## O3 Pb1 Zr1 (P2_1/m, no. 11)
MACE-MPA-0 (machine-learned potential) results
average volume per atom: 14.5 Å3/atom
measured: O3 Pb1 Zr1 (Pbam): volume 14.27 Å³/atom (100 K, diffraction)